DFT results

[DFT-r2SCAN] Gd3Pd2P4 [R-3m]: calculated bandgap energy = 0.0 eV
[DFT-r2SCAN] LaTa8N [I4mm]: calculated bandgap energy = 0.0 eV
[DFT-HSE06] TlTa(BO3)2 [P-3]: calculated bandgap energy = 4.5 eV
[HSEsol] CuBeP [P4/nmm]: calculated bandgap energy = 1.3 eV
[DFT-HSE06] IrSeI [F-43m]: calculated bandgap energy = 2.0 eV
[r²SCAN+rVV10] PbBiO2Cl [Cmcm]: calculated bandgap energy = 2.5 eV [measured: optical gap = 2.45 eV (at an unstated temperature, by diffuse reflectance, on a powder)]
[DFT-r2SCAN] CrRhPt2 [P3121]: calculated bandgap energy = 0.0 eV
[DFT-HSE06] magnesium antimonate [P42/mnm]: calculated bandgap energy = 3.2 eV [measured: optical gap = 4.05 eV (the middle of three measurements from 3.86 to 4.3 eV, at an unstated temperature)]